compound & symmetry & measured & functional & bulk modulus B$_{0}$ [GPa] \\
\hline
RbBaMnO$_{4}$ & Pnma & - & r2SCAN+U & 54 \\
ZnIn$_{2}$SnN$_{4}$ & I$\bar{4}$2m & - & DFT (r2SCAN) & 144 \\
Ge$_{2}$Se$_{3}$ & R$\bar{3}$m & - & r2SCAN+D4 & 37 \\
NbW$_{4}$ & C2/m & - & DFT (r2SCAN) & 289 \\
BaAs$_{2}$O$_{6}$ & C2/c & - & DFT (r2SCAN) & 69 \\
HoFeO3 & Pnma & - & DFT (r2SCAN) & 198 \\
Sc5Sb4Te & Immm & - & DFT (r2SCAN) & 70 \\
Co$_{24}$Pt$_{5}$ & I$\bar{4}$3m & - & DFT-PBEsol & 245 \\
Ge$_{2}$TeSe & R$\bar{3}$m & Ge2TeSe (alloy, R3m): bulk modulus = 43 GPa (synchrotron powder XRD in a diamond anvil cell) & DFT (r2SCAN) & 57 \\
spinel cobalt rhodite & - & - & DFT (r2SCAN) & 203 \\
spinel magnesium indium sulfide & - & - & DFT (r2SCAN) & 73 \\
SrCo$_{2}$Ge$_{2}$ & I4/mmm & - & DFT (LDA) & 96 \\
LaGaOS2 & Pbcm & - & DFT (r2SCAN) & 85 \\
Pd$_{6}$Ag$_{3}$Sb & C2/m & - & DFT (r2SCAN) & 149 \\
Ba2La3NdCu2O10 & Amm2 & - & r2SCAN+rVV10 & 130 \\
VW$_{2}$C$_{2}$ & R$\bar{3}$m & - & DFT (r2SCAN) & 327 \\